{"compound": "HfZrO4", "space_group": "I-4m2", "method": "DFT-PBE", "calculated band gap [eV]": 4.12}
{"compound": "hexagonal AlCNbTi", "space_group": "P-6m2, hexagonal", "method": "DFT-r2SCAN", "calculated band gap [eV]": 0.00}
{"compound": "rhombohedral Al3Co", "space_group": "R-3m, rhombohedral", "method": "DFT (LDA)", "calculated band gap [eV]": 0.00}
{"compound": "orthorhombic ordered AlP0.2As0.8 (100) surface", "space_group": "Imm2, orthorhombic", "system": "4.0 Å thick", "method": "HSE06@PBE", "calculated band gap [eV]": 2.74}
{"compound": "cubic Al12Mo", "space_group": "Im-3, cubic", "method": "DFT-PBEsol", "calculated band gap [eV]": 0.00}
{"compound": "monoclinic BiSb3Te6", "space_group": "Pm, monoclinic", "system": "two-dimensional structure, number of layers: 1", "method": "r2SCAN+rVV10", "calculated band gap [eV]": 1.02, "measured": "bulk BiSb3Te6 (alloy, R-3m): band gap = 0.17 eV (FTIR absorption edge)"}
{"compound": "orthorhombic O3S3Y4", "space_group": "Pnc2, orthorhombic", "method": "DFT-PBEsol", "calculated band gap [eV]": 2.48}
{"compound": "theta-aluminium oxide (001) surface", "system": "10.9 Å thick", "method": "PBE+D3", "calculated band gap [eV]": 2.80, "measured": "bulk Al2O3 (θ, C2/m): band gap = 7.4 eV"}